DFT results

LDA run on rhombohedral InSe finished: a-axis lattice constant = 3.973 Å, c-axis length = 24.388 Å; vs measured: a = 4.002, c = 24.961 Å (γ, single crystal)
r2SCAN+D4 run on orthorhombic K₃SbS₄ finished: a-axis lattice constant = 10.642 Å, b-axis lattice constant = 11.292 Å, c-axis length = 7.672 Å; vs measured: a = 10.712, b = 11.289, c = 7.705 Å (diffraction, on the paper's own axes)
optB88-vdW run on RbBO₂ (R3̄c) finished: a-axis lattice constant = 13.238 Å, c-axis length = 7.558 Å; vs measured: a = 13.21, c = 7.78 Å
RPBE run on Cr₂SiO₄ (Fddd) finished: a-axis lattice constant = 5.769 Å, b-axis lattice constant = 10.391 Å, c-axis length = 11.147 Å; vs measured: a = 5.701, b = 9.585, c = 11.165 Å (diffraction, on the paper's own axes)
r²SCAN run on CsCl-type TlBr (Pm3̄m) finished: a-axis lattice constant = 3.997 Å; vs measured: a = 3.97 Å (cubic)
B3LYP run on K3NaSn3Se8 (P4/nbm) finished: a-axis lattice constant = 8.553 Å, c-axis length = 14.031 Å
PBE0 run on ThCr2Si2-type BaPd₂As₂ (I4/mmm) finished: a-axis lattice constant = 4.495 Å, c-axis length = 10.343 Å; vs measured: a = 4.486, c = 10.315 Å (high-temperature form, ThCr2Si2 type)
vdW-DF2 run on delafossite AgInO2 (R-3m) finished: a-axis lattice constant = 3.403 Å, c-axis length = 19.488 Å; vs measured: a = 3.276, c = 18.875 Å (3-layer polytype, powder X-ray diffraction)
r2SCAN0 run on CePt₂ (Fd3̄m) finished: a-axis lattice constant = 7.747 Å; vs measured: a = 7.71 Å (Cu2Mg type (C15))
revPBE+D3 run on melilite-type Sr₂CdGe₂OS₆ finished: a-axis lattice constant = 9.587 Å, c-axis length = 6.167 Å; vs measured: a = 9.573 Å (tetragonal)
PBE+D3 run on TaMn₂ (P6₃/mmc) finished: a-axis lattice constant = 4.767 Å, c-axis length = 7.853 Å; vs measured: a = 4.852, c = 7.911 Å (MgZn2 type (C14))
r2SCANh run on Na₂Zn₃(SeO₃)₄ (C2/c) finished: a-axis lattice constant = 12.202 Å, b-axis lattice constant = 6.699 Å, c-axis length = 14.526 Å, angle β between lattice vectors a and c = 90.13 °
revPBE run on half-Heusler HfCoSb finished: a-axis lattice constant = 6.103 Å; vs measured: a = 6.038 Å
optB88-vdW run on tetragonal NdVO₄ finished: a-axis lattice constant = 7.376 Å, c-axis length = 6.464 Å; vs measured: a = 7.331, c = 6.436 Å (zircon, powder XRD Rietveld)
PBE run on empressite (AgTe) finished: a-axis lattice constant = 20.195 Å, b-axis lattice constant = 8.970 Å, c-axis length = 4.827 Å; vs measured: a = 20.1, b = 8.882, c = 4.614 Å (diffraction, on the paper's own axes)
PBE run on Li2In2GeS6 (Cc) finished: a-axis lattice constant = 12.397 Å, b-axis lattice constant = 7.235 Å, c-axis length = 12.348 Å, angle β between lattice vectors a and c = 110.04 °; vs measured: a = 12.165, b = 7.084, c = 12.131 Å (single crystal, 296 K, single-crystal diffraction, on the paper's own axes)
PBE run on RuIn3 (P42/mnm) finished: a-axis lattice constant = 7.085 Å, c-axis length = 7.361 Å; vs measured: a = 6.995, c = 7.236 Å (powder X-ray diffraction)
vdW-DF-cx run on beta-NiS finished: a-axis lattice constant = 9.451 Å, c-axis length = 3.114 Å; vs measured: a = 9.616, c = 3.152 Å (millerite, 298 K, X-ray diffraction)
LDA run on rocksalt KCl (Fm3̄m) finished: a-axis lattice constant = 6.076 Å; vs measured: a = 6.28 Å (298 K, x-ray diffraction)
PBE run on BaMn2As2 (I4/mmm) finished: a-axis lattice constant = 4.099 Å, c-axis length = 13.324 Å; vs measured: a = 4.154, c = 13.415 Å (tetragonal ThCr2Si2-type, 10 K, neutron powder diffraction)
BLYP run on CsYHgSe₃ (Cmcm) finished: a-axis lattice constant = 4.414 Å, b-axis lattice constant = 16.862 Å, c-axis length = 11.443 Å; vs measured: a = 4.223, b = 15.839, c = 10.997 Å (153 K, diffraction, on the paper's own axes)
BLYP run on scheelite-type CaMoO₄ finished: a-axis lattice constant = 5.340 Å, c-axis length = 11.723 Å; vs measured: a = 5.227, c = 11.449 Å (scheelite, tetragonal, powder XRD)
PBE run on Rb₂AgVS₄ (Fddd) finished: a-axis lattice constant = 5.835 Å, b-axis lattice constant = 13.737 Å, c-axis length = 23.777 Å; vs measured: a = 5.82, b = 13.359, c = 23.184 Å (diffraction, on the paper's own axes)
PBE+U run on szomolnokite (FeSO₄·H₂O) finished: a-axis lattice constant = 6.952 Å, b-axis lattice constant = 7.923 Å, c-axis length = 7.804 Å, angle β between lattice vectors a and c = 115.18 °; vs measured: a = 7.086, b = 7.55 Å (295 K, synchrotron powder X-ray diffraction, on the paper's own axes)
PBE0 run on YbCd₆ (I23) finished: a-axis lattice constant = 15.762 Å; vs measured: a = 15.638 Å (diffraction)
LDA run on RbAg₂SbS₄ (P3₂21) finished: a-axis lattice constant = 6.504 Å, c-axis length = 16.289 Å; vs measured: a = 6.63, c = 16.7 Å (crystal structure determination)
MS2 run on Cs₂AgInCl₆ double perovskite finished: a-axis lattice constant = 10.516 Å; vs measured: a = 10.481 Å (cubic double perovskite (elpasolite), powder XRD)
r2SCAN+D4 run on HgCdSBr (Cmmm) finished: a-axis lattice constant = 9.601 Å, b-axis lattice constant = 16.574 Å, c-axis length = 5.462 Å
PBE run on GdRh₂ (Fd3̄m) finished: a-axis lattice constant = 7.573 Å; vs measured: a = 7.514 Å (MgCu2 type, Gd-rich sample)
BEEF-vdW run on HoPt3 (Pm-3m) finished: a-axis lattice constant = 4.136 Å; vs measured: a = 4.058 Å (ordered Cu3Au type)
vdW-DF2 run on RbClO₃ (R3m) finished: a-axis lattice constant = 6.149 Å, c-axis length = 8.345 Å; vs measured: a = 6.09, c = 8.13 Å (G0_7 type)
r2SCAN+D4 run on Ruddlesden–Popper Sr3Ti2O7 (I4/mmm) finished: a-axis lattice constant = 3.894 Å, c-axis length = 20.300 Å; vs measured: a = 3.9, c = 20.4 Å (Ruddlesden-Popper)